Calculated properties

crystal & space group & system & theory & remark & result & expt. \\
\hline
calcium ferrate(VI) (CaFeO$_4$) & P2/c & - & Boltzmann equation in r²SCAN & without scattering by spins & ratio of κ$_L$ in the most conductive direction to that in the least conductive at 300 K (Boltzmann transport, r²SCAN) 2.63; smallest eigenvalue of the κ$_L$ tensor at 300 K (r2SCAN-BTE) 2.06 W/m-K; orientation-averaged phonon thermal conductivity at 300 K from r²SCAN Boltzmann transport calculations 3.56 W/m-K; isotropically averaged lattice contribution to the thermal conductivity for a crystallite size of 50 nm at 300 K (DFT, r2SCAN) 2.6 W/m-K & - \\
(10$\bar{1}$0)-oriented Zr$_5$Te$_6$ surface & P$\bar{3}$m1 & - & DFT-PBEsol & - & γ$_{surf}$ 0.82 J m-2 & - \\
Ba7Al13 & P-3m1 & - & DFT-r2SCAN & - & hyperbolic window width ΔE 0.00 eV; chroma C* 2; CIE L* 79; redness (a*) -2; b* component in CIE L*a*b* color space -1; lowest of the three principal plasma energies 1.44 eV & - \\
HgGa4As4Se & Cm & - & DFT-r2SCAN & - & magnetic moment per atom 0.00 μB per atom & - \\
GaSr$_3$Ge$_3$ & C2/m & - & r²SCAN, from the optical spectrum & - & free-carrier plasma frequency ω$_p$ 1.52 eV & - \\
Sc$_2$ZnSe$_4$ & Fd$\bar{3}$m & - & r²SCAN+rVV10 & - & ρ 4.76 g cm⁻³; signed distance to the hull of all other phases (positive above) 14 meV/atom; cohesive energy per atom 4.62 eV/atom & - \\
MoRbSbO$_6$ & Ima2 & temperature: 300, mass of: Rb, mass: 268.0 & Boltzmann equation in the hybrid HSE06, with Rb's mass set to 268 & - & average lattice thermal conductivity at 300 K from the Boltzmann transport equation (HSE06, mass of one element changed) 1.95 W/m-K; κ$_L$ along the highest-κ$_L$ direction with one element's mass modified (BTE, HSE06, 300 K) 2.48 W/m-K; lowest directional κ$_L$ at 300 K from the HSE06 phonon Boltzmann transport equation with one element's mass modified 1.41 W/m-K; HSE06 BTE anisotropy factor of κ$_{lat}$ (max/min over directions) at T = 300 K with the mass of one atomic species changed 1.76; average isotopically pure lattice thermal conductivity at 300 K (BTE, HSE06, atomic mass of one element changed) 1.96 W/m-K; average fractional linewidth Γ/ω at T = 300 K from the HSE06 phonon BTE with a fictitious mass for one atomic species 2.37 % & - \\
Al$_5$As$_3$Se$_3$ & Pmm2 & gap: HSE06, wavelength: 589, thickness: 500 & an independent-particle absorption spectrum (r²SCAN+rVV10, shifted to HSE06's gap) & - & computed absorption onset offset E$_{onset}$ − E$_g$ 1.14 eV; index of refraction at 589 nm 2.75; birefringence at 589 nm 0.023 & - \\
Ta$_3$GeC$_2$ & P6$_3$/mmc & - & DFT-r2SCAN & - & √⟨v_F²⟩ 5.59 10⁵ m/s; ω$_p$ (E ∥ a) 4.84 eV; plasma frequency along the b axis 4.84 eV; c-axis plasma frequency 4.60 eV & - \\
FeSbO4 & Cmmm & - & Boltzmann equation in r²SCAN+U & without scattering by spins & lattice thermal conductivity anisotropy κ$_{max}$/κ$_{min}$ at 300 K (r2SCAN+U, BTE) 2.27; lowest directional κ$_L$ at 300 K (r2SCAN+U, phonon BTE) 18.64 W/m-K; κ$_l$,avg at T = 300 K from r²SCAN+U 29.5 W/m-K & - \\
(110)-oriented CrB-type PdZr surface & - & - & r²SCAN+rVV10 & - & electron work function 4.34 eV & - \\
Cu8GeS6 & Pna21 & - & r²SCANh & - & computed minimum direct band gap 1.97 eV; ρ 5.24 g cm⁻³; signed distance to the hull of all other phases (positive above) 38 meV/atom & Cu8GeS6 (α, Pmn21): density = 5.24 g/cm³ (experimental density) \\
(10$\bar{1}$2)-oriented ZnCa$_2$O$_3$ surface & P$\bar{3}$m1 & - & DFT-r2SCAN & - & ionization potential 4.37 eV & - \\
Zn$_2$CaO$_3$ & Cmc2$_1$ & - & DFT-r2SCAN & - & magnetic moment per atom 0.00 μB per atom & - \\
C40 chromium disilicide & P6$_2$22 & - & DFT-r2SCAN & - & bulk elastic modulus 216 GPa & bulk modulus = 172 GPa (single crystal) \\
In$_5$Sr & P6/mmm & - & DFT-r2SCAN & - & formation energy -0.30 eV/atom & - \\
gallium germanium telluride (GaGeTe) & R$\bar{3}$m & - & DD-r²SCANH with spin-orbit coupling & - & DD-r2SCANH minimum direct gap minus fundamental gap 0.00 eV & - \\
Pd5Se4 & P21/c & (001) surface & DFT-r2SCAN & - & electron work function 5.31 eV & - \\
Sb3Te2 & R-3m & start: PBEsol & G₀W₀@PBEsol & - & quasiparticle renormalization factor Z at E$_F$ from G₀W₀ on top of PBEsol 0.729; G0W0 band narrowing at the Fermi level (PBEsol starting point) -7 %; G0W0 occupied bandwidth (PBEsol starting point) 5.39 eV & - \\
CdInPS & R3m & - & DFT-HSE06 & - & formation energy -0.54 eV/atom & - \\
SnMnF$_6$ & R$\bar{3}$ & - & DFT-r2SCAN & without scattering by spins & κ$_L$ along a at 300 K (BTE, r2SCAN) 3.17 W/m-K; lattice contribution to the thermal conductivity along b at 300 K (Boltzmann transport, r2SCAN meta-GGA) 3.17 W/m-K; c-axis lattice thermal conductivity at 300 K from the Boltzmann transport equation with r2SCAN 4.37 W/m-K; directionally averaged lattice thermal conductivity κ$_l$ at 300 K for a monoisotopic composition (Peierls–Boltzmann equation, r2SCAN) 3.57 W/m-K; lattice thermal conductivity along the most conductive direction at 300 K (BTE, r2SCAN) 4.37 W/m-K & - \\
(112)-oriented Al$_2$Hf$_3$ surface & P4$_2$/mnm & - & DFT-r2SCAN & - & γ$_{surf}$ 1.99 J m-2 & - \\
Bi$_2$Pb$_2$O$_2$S$_3$ & C2/m & temperature: 900, bands: hse06, carriers: electrons, doping: 19 & strained cells' levels (r²SCAN, without spin-orbit coupling) & - & electron deformation potential 3.5 eV & - \\
Pd$_7$Ca$_3$Si$_4$ & C2/m & - & DFT-r2SCAN & - & bulk elastic modulus 113 GPa & - \\
HgY$_3$S & Pnma & - & DFT-r2SCAN & - & magnetic moment per atom 0.00 μB per atom & - \\
(001)-oriented AgSrGe$_2$ surface & Pnma & - & DFT-r2SCAN & - & γ$_{surf}$ 0.48 J m-2 & - \\
FeUO4 & Pca21 & - & r²SCAN+U with the gap of HSE06, with independent particles & - & film extinction coefficient at 248 nm 0.96; Re(ñ) of the film at 248 nm 2.37 & - \\
AlCdON & Pmc2$_1$ & - & DFT-r2SCAN & without scattering by electrons & κ$_L$ along a at 300 K (BTE, r2SCAN) 29.10 W/m-K; lattice contribution to the thermal conductivity along b at 300 K (Boltzmann transport, r2SCAN meta-GGA) 11.94 W/m-K; c-axis lattice thermal conductivity at 300 K from the Boltzmann transport equation with r2SCAN 16.97 W/m-K; directionally averaged lattice thermal conductivity κ$_l$ at 300 K for a monoisotopic composition (Peierls–Boltzmann equation, r2SCAN) 20.15 W/m-K; lattice thermal conductivity along the most conductive direction at 300 K (BTE, r2SCAN) 29.10 W/m-K & - \\
Ir$_3$Sc$_5$ & P6$_3$/mcm & - & DFT-r2SCAN & - & formation energy -0.88 eV/atom & - \\
Sr3SbBO3 & P63/mmc & temperature: 300, mass of: Sr, mass: 300.0 & Boltzmann equation in r²SCAN+rVV10, with Sr's mass set to 300 & - & off-diagonal share of the phonon thermal conductivity at 300 K from r2SCAN Boltzmann transport with one atomic species assigned a different mass 3.26 %; Γ$_{4ph}$/Γ$_{total}$ of heat-carrying phonons at 300 K (r2SCAN, BTE, mass of one element changed) 8.4 %; phonon MFP at 50% κ$_L$ accumulation at 300 K from the r2SCAN BTE with the atomic mass of one element modified 44.6 nm; κ$_{ph}$,a (300 K, r2SCAN BTE, modified mass for one atomic species) 2.78 W/m-K; b-axis lattice thermal conductivity at 300 K (BTE, r2SCAN) with the atomic mass of one element changed 2.78 W/m-K; c-axis lattice thermal conductivity at 300 K from the Boltzmann transport equation in r2SCAN with the atomic mass of one element altered 2.37 W/m-K & - \\
Ga$_9$Ag$_2$Ca$_3$ & Immm & - & DFT-r2SCAN & - & ρ 5.94 g cm⁻³; signed distance to the hull of all other phases (positive above) 1 meV/atom; cohesive energy per atom 3.11 eV/atom; D(E$_F$) 0.17 per eV per atom & - \\
scandium chromite (ScCrO$_3$) & R3c & temperature: 300 & Boltzmann equation in r²SCAN & without scattering by spins & orientation-averaged phonon thermal conductivity at 300 K from r²SCAN Boltzmann transport calculations 21.42 W/m-K; minimum over directions of the r2SCAN lattice thermal conductivity (LTC) at 300 K 20.81 W/m-K; κ$_{ph}$ anisotropy (most conductive over least conductive direction) at T = 300 K in r2SCAN 1.09 & - \\